Simulation summary

| Compound | Space group | System | Functional | Remark | Result | measured |
|---|---|---|---|---|---|---|
| Ge1 O4 W1 | P-421m, #113 | - | MACE-MPA-0 (machine-learned potential) | - | volume 11.0 Å³/atom | - |
| Al3 Co2 Fe7 | Immm, #71 | Immm ordered phase, 67% dissimilar pairs | DFT (r2SCAN) | - | mean density of states in a window of roughly ±0.4 eV centred on E_F 0.721 states/eV per atom; spin polarization around the Fermi energy -54.72 %; highest spin moment of any atom 2.562 Bohr magnetons | - |
| Ga6 N2 P3 Sb1 | Pm, #6 | - | MACE-MPA-0 (machine-learned potential) | - | G_Hill 31.56 GPa; Hill-averaged Young's modulus 82.00 GPa; ν_H 0.299; polycrystalline longitudinal sound velocity 4.738 km/s; polycrystalline shear wave velocity 2.536 km/s; Debye temperature from elastic constants 318.0 K | - |
| YTa7O19 | P-6c2 | +1% biaxial strain in the (0001) plane | DFT (r2SCAN) | - | cell parameter a 6.273 Å; c-axis length 19.80 Å; volumetric mass density 8.168 g/cc; mean NN distance 1.986 Å; shortest Y–neighbor distance in the first coordination shell 2.402 Å; largest Y–ligand distance in the first coordination shell 2.613 Å | - |
| N1 O2 Ti1 Y1 | I212121, #24 | - | MN15-L | - | hole eff. mass (directional harmonic avg.) 0.910 m_0 | - |
| Cu2 Ge1 Te4 Zn1 | C2, #5 | - | hybrid DFT (HSE06) | - | calculated bandgap energy 0.57 eV | - |
| Au1 Ba2 Ir1 | R3m, #160 | - | DFT (r2SCAN) | doubtful | heat of formation -0.37 eV atom⁻¹ | - |
| C18H10Cl2O2S2 | P-1, #2 | under an applied pressure of 1 GPa | HSE06+D3 | - | cell parameter a 3.801 Å; lattice parameter b 8.654 Å; c-axis length 11.11 Å; volumetric mass density 1.798 g/cc; mean NN distance 1.262 Å; shortest O–neighbor distance in the first coordination shell 1.224 Å | C18H10Cl2O2S2 (P-1): a = 3.861, b = 8.825, c = 11.232 Å (single crystal, 130 K, single-crystal X-ray diffraction, on the paper's own axes) |
| In4 Mg1 Mn1 Se8 | R3m, #160 | - | DFT (r2SCAN) | not the ground state | volume 25.9 Å³/atom | - |
| Cd1 Hf1 O3 | R3, #146 | R3 ordered phase, 88% dissimilar pairs | DFT (r2SCAN) | - | total energy with respect to the R-3-ordered phase 29.15 meV/atom | - |
| Ge4 Pb5 Si7 | Pm, #6 | - | PET-MAD-S 1.6 (machine-learned potential) | without LO-TO splitting | highest phonon wavenumber at q = 0 (without LO–TO splitting) 434 1/cm | - |
| Pt4 Rh1 V3 | Amm2, #38 | under an applied pressure of 16 GPa | rSCAN | - | mean density of states in a window of roughly ±0.2 eV centred on E_F 0.924 states/eV per atom | - |
| C2 Ga2 Nb1 Zr3 | P-6m2, #187 | - | MACE-MPA-0 (machine-learned potential) | - | G_Hill 74.20 GPa; Hill-averaged Young's modulus 186.2 GPa; highest Gamma-point phonon wavenumber of the calculated cell 459.5 1/cm; total energy with respect to the P3m1-ordered phase 0.374 meV/atom; ν_H 0.255; polycrystalline longitudinal sound velocity 5.800 km/s | - |
| Al8 Ir1 Ni2 Rh4 Ru1 | Imm2, #44 | - | SCAN | - | calculated bandgap energy 0.00 eV | - |
| Pd1 Si2 Zr2 | Immm, #71 | +3% axial strain in the [010] direction | DFT-PBEsol | - | mean density of states in a window of roughly ±0.2 eV centred on E_F 0.619 states/eV per atom; energy relative to the unstrained structure 9.337 meV/atom; stress along the uniaxial loading direction (positive for tension) 5.967 GPa | - |
| Co5 O8 | F-43m, #216 | - | DFT (r2SCAN) | - | heat of formation -1.23 eV atom⁻¹ | - |